r2SCAN+rVV10 gives neutral V_K (6-fold site) in K₂SnSe₃ (#2) (pure-element reservoirs, 36-atom supercell) (remark: doubtful: it includes the strain energy of another functional's geometry) a defect formation enthalpy ΔH_f of 3.97 eV.
DFT-PBEsol predicts that Ge₂C (#141) has an average DOS within approximately ±0.2 eV of the Fermi level of 0.188 states/eV per atom.
DFT-PBEsol gives Pd_Ni in SrNi₂Ge (#194) (sublattice concentration 1/16) an average DOS within approximately ±0.4 eV of the Fermi level of 0.606 states/eV per atom.
r2SCAN+D3(BJ)-ATM+SOC gives InGa₇AsP₇ (#6) (middle one of the dopant pairs) (remark: doubtful: it includes the strain energy of another functional's geometry) a pair interaction energy E_int (negative values indicate attraction) of 0.095 eV.
hybrid DFT (HSE06) predicts that Ti₃Ir₂Ge₃ (10-10) (#189) (6.1 Å slab) (remark: doubtful: it includes the strain energy of another functional's geometry) has an E_surf of 2.19 J/m^2.
DSH predicts that ordered Hf₀.₅Zr₀.₅O₂ (#109) has a computed widest gap in the density of states around E_F of 6.979 eV and a computed E_LUMO − E_HOMO of 6.979 eV.
DFT (r2SCAN) gives Ge_In (site 4 of 4) in In₆NP₅ (#25) (sublattice concentration 1/12) (remark: doubtful) a substitution energy E_sub of 1.00 eV.
DFT-PBEsol gives CdNb₂O₆ (cadmium metaniobate) (#162) a mean atomic volume of 12.6 A^3/atom.
DFT-PBEsol predicts that neutral V_Np in NpAs₂ (neptunium diarsenide) (#129) (24-atom supercell, As-rich conditions) has a defect formation enthalpy ΔH_f of 2.24 eV.
DFT (r2SCAN) gives IrCu₂ (0001) (#164) (18.8 Å slab) a nearest-neighbor distance averaged over all atoms of 2.573 Å, a slab thickness d between the centres of the outermost atoms of 16.89 Å and a minimum distance between any two atoms of 2.505 Å.
PET-OMat-S (machine-learned potential) predicts that Mn₄Co₄SiGe₃ (#6) has a polycrystalline transverse sound velocity of 2.890 km s⁻¹ and a Debye temperature from elastic constants of 413.0 K.
DFT (r2SCAN) predicts that Nb₄SbSe₈ (001) (#216) (15.8 Å slab) has an E_surf of 0.23 J/m^2.
DFT-PBEsol predicts that GaAl₂N₂P (11-20) (#156) (5.0 Å slab) has an E_surf of 1.11 J/m^2.
hybrid DFT (HSE06) predicts that Rb₂NaIrCl₆ (#164) has a cell parameter a of 7.151 Å, a c-axis lattice parameter of 6.745 Å, a calculated density of 3.329 g cm⁻³, a nearest-neighbor distance averaged over all atoms of 2.603 Å and a minimum distance between any two atoms of 2.360 Å.
PET-OMat-S (machine-learned potential) gives NiSiSe (#29) a bulk elastic modulus of 113 GPa.
DFT-PBEsol gives Sc6Ag5Sn (Immm) a lowest optical phonon frequency at Γ (imaginary shown as negative) of 31.09 cm^-1.
hybrid DFT (HSE06) predicts that neutral Ga_Ni in Zr₄NiGa (#97) (cell size N_atoms = 24) has an average DOS within approximately ±0.4 eV of the Fermi level of 0.842 states/eV per atom.
PBEsol+DMFT gives C15 NbCr2 (Fd-3m) a largest lasting magnetic moment of any d shell in the paramagnetic regime of 0.244 μ_B and a largest instantaneous d-electron local moment of 2.009 μ_B.
hybrid DFT (HSE06) predicts that neutral V_Te in a sheet of InGaSTe (cell size N_atoms = 36) has a thickness excluding van der Waals radii of 5.135 Å, a mean outward NN displacement Δr around the defect of -0.348 Å and a largest host-atom relaxation distance of 0.408 Å.
DFT (r2SCAN) predicts that Hg_Ga in Cu₂Ga₂Se₃Te (#5) (x_Hg = 12.5%) has a cell parameter a of 12.78 Å, a b of 5.713 Å, a c-axis lattice parameter of 5.721 Å, an average bond length at the dopant site (4 nearest neighbors) of 2.670 Å and a ΔV_atom/V_atom of 1.294 %.
DFT (LDA) gives VNi₂Al (110) (#123) (9.3 Å slab) a workfunction of 4.75 eV.
HSE06+D3(BJ) predicts that neutral Sn_Te (site 4 of 5) in Zr₄SnSe₅Te₅ (#156) (pure-element reservoirs, 45-atom supercell) (remark: doubtful: it includes the strain energy of another functional's geometry) has a defect formation enthalpy ΔH_f of 2.98 eV.
DFT-PBEsol predicts that neutral V_Sr in SrTcO₃ (#74) (pure-element reservoirs, 30-atom supercell) has a defect formation enthalpy ΔH_f of 3.98 eV.
DFT (r2SCAN) predicts that Sn_Al (site 3 of 3) in BaSc₄Al₅ (#123) (sublattice concentration 1/20) has an average DOS within approximately ±0.4 eV of the Fermi level of 0.590 states/eV per atom.
PBEsol+SOC predicts that Zn_Si (5-fold site) in NpIr₂Si₂ (#129) (x_Zn = 25%) (remark: not the ground state) has an average DOS within approximately ±0.4 eV of the Fermi level of 1.391 states/eV per atom, a net spin magnetic moment per cell of 6.056 μ_B, a largest local spin magnetic moment μ_spin of 3.121 μ_B and a largest single-atom μ_orb (magnitude) of 3.495 μ_B.
DFT (r2SCAN) predicts that Zr3Ti5Si8 (Pm) has a heat of formation of -0.84 eV/atom.
When CeAl (Cmcm) is measured, the saturation moment per atom is 0.8 μB (in a saturating field, 2 K, magnetisation at 140 kOe). MVS gives CeAl (Cmcm) a magnetization M of 0.46 μB per atom.
DFT-PBEsol gives BaMnP₂S₈ (11-20) (#147) (8.7 Å slab) an IP of 5.69 eV.
hybrid DFT (HSE06) predicts that ordered Rb₀.₂Na₀.₈I (100) (#12) (13.4 Å slab) has a computed minimum direct band gap of 4.210 eV.
r2SCAN+rVV10 predicts that a (110)-oriented surface of LiO (lithium peroxide) (#62) (7.9 Å slab) has an IP of 4.79 eV.
hybrid DFT (HSE06) gives Rh₃In₄ (0001) (#166) (7.2 Å slab) a workfunction of 4.06 eV.
BLYP gives Ti₂Co (001) (#139) (9.5 Å slab) a magnetization M of 0.00 μB per atom.